How well do first-principles methods describe RhAs3 (Im-3)?

Lattice constant a: calculated: LDA 8.4 Å; PBE0 8.451 Å; vdW-DF3-opt2 8.526 Å; LAK 8.631 Å; r²SCAN 8.499 Å; HSE 8.455 Å; r²SCAN0 8.419 Å; B3LYP 8.611 Å; SCAN 8.458 Å; MS2 8.437 Å; RPBE 8.62 Å; rev-vdW-DF2 8.532 Å; GGA-PBE 8.565 Å; GGA-PBEsol 8.455 Å | expt.: 8.443 Å; 8.445 Å (skutterudite); 8.451 Å (skutterudite, 298 K)
Volume: calculated: r²SCAN, at 300 K with vibrations 19.33 Å³/atom; BEEF-vdW 20.04 Å³/atom; HSE 18.89 Å³/atom; BLYP 20.87 Å³/atom; RPBE 20.01 Å³/atom; GGA-PBEsol 18.89 Å³/atom; GGA-PBE 19.63 Å³/atom; LDA 18.52 Å³/atom; r²SCAN 19.19 Å³/atom; revPBE 19.91 Å³/atom; optB88-vdW 19.74 Å³/atom; r²SCAN+rVV10 19.01 Å³/atom; PBE0 18.86 Å³/atom; PBEsol, at 300 K with vibrations, on the crystal relaxed again in that 19.03 Å³/atom | expt.: 18.86 Å³/atom (diffraction)
Bulk modulus: calculated: vdW-DF2 83.3 GPa; GGA-PBE 116 GPa; rev-vdW-DF2 120 GPa; HSE 135 GPa; r²SCAN+D4 133 GPa; LDA 139 GPa; LAK 107 GPa; r²SCAN, Reuss's bound at 300 K 124 GPa; SCAN 133 GPa; PET-MAD, Reuss's bound at 300 K, on a structure that the potential relaxed and DFT didn't 116 GPa; GGA-PBEsol 132 GPa; MS2 131 GPa; PBE0 136 GPa; r²SCAN 128 GPa | expt.: 130 GPa (skutterudite)
Density: calculated: r²SCAN+rVV10 7.15 g/cm³; r²SCAN 7.09 g/cm³; GGA-PBE 6.93 g/cm³ | expt.: 7.21 g/cm³ (skutterudite, 298 K, X-ray density)